{"formula": "MnP-type NiSi", "observed": "a = 5.15, b = 3.35, c = 5.6 Å (powder, X-ray diffraction, on the paper's own axes), density = 5.86 g/cm³ (B31 (MnP type))", "xc": "GGA-PBE", "unit cell dimension a [Å]": 5.198, "b [Å]": 3.338, "unit-cell edge length c [Å]": 5.637, "mass density [g cm⁻³]": 5.893, "average nearest-neighbor distance ⟨dNN⟩ [Å]": 2.288, "min. Si–1NN distance [Å]": 2.288}